According to PBEsol, SiSn (C2/c) (+1% biaxial strain in the (001) plane) (remark: doubtful: the gap is so narrow that the bands may be crossed or inverted) has a calculated electronic band gap of 0.1 eV. According to HSE06@PBE, Mo4SSe3Te4 (#6) has a calculated electronic band gap of 0.9 eV. According to GLLB-SC, a 2D sheet of ScBiSTe2 (biaxially strained in plane by +1%) has a calculated electronic band gap of 1.5 eV. At the LDA level, YSc2GaN4 (P1) shows a calculated electronic band gap of 0.5 eV. According to HSE06, CuAu-type GaInAs2 ((001) plane strained biaxially by +0.75%) has a calculated electronic band gap of 0.4 eV. Experiment gives unstrained Ga0.5In0.5As (alloy, F-43m) a band gap of 0.75 eV. At the PBEsol+D3(BJ) level, Mg4SnZnO6 (P2/m) (at 2 GPa) shows a calculated electronic band gap of 0.9 eV. At the HSE06 level, BaSrTi2O6 (Amm2) shows a calculated electronic band gap of 3.5 eV. Measurements on BaSrTi2O6 (alloy, Pm-3m) find a band gap of 3.46 eV (film, optical absorption edge). According to PBEsol, Al2GaInN4 (#8) ((001) plane strained biaxially by +1%) has a calculated electronic band gap of 1.7 eV.